DFT results

PET-OMat-S (machine-learned potential) run on Li₆NCl₃ [I4/m, tetragonal] finished: lowest optical phonon at the zone centre (negative if imaginary) = -136.7 cm⁻¹
PBEsol0 run on zinc-blende SiSn finished: theoretical band gap = 1.73 eV
SCAN run on La₄Zr₃O₁₂ [R3̄, rhombohedral], (0001) biaxial strain, ε∥ = +1%, ε⊥ = 0 finished: hole mass (harmonic mean over directions) = 1.152 m_e
DFT-PBEsol run on NaLi₂H₃ [P3̄m1, trigonal], [112̄0] axis strained uniaxially by -1% finished: volume = 9.7 Å³/atom
DFT-PBE run on hexagonal YAlO₃, biaxially strained by +3% in the (112̄0) plane finished: volume = 12.4 Å³/atom; vs experiment: unstrained YAlO3 (P63/mmc): volume = 12.34 Å³/atom (diffraction)
PBE+D3(BJ) run on SnHfS2Se2 [P3m1] finished: elastic constant C33 = 36.45 GPa, elastic constant C44 = 8.81 GPa, Poisson's ratio (Hill average) = 0.242
DFT-r2SCAN run on NbSe₂, freestanding sheet finished: density of states within about 0.2 eV of the Fermi level = 0.670 states/eV per atom, mean in-plane Young's modulus of the sheet = 74.48 N/m
PET-OMat-S (machine-learned potential) run on W₂Mo₂SeTe₇ [P3m1, trigonal] (remark: doubtful: it includes the strain energy of another functional's geometry) finished: formation energy = -0.22 eV/atom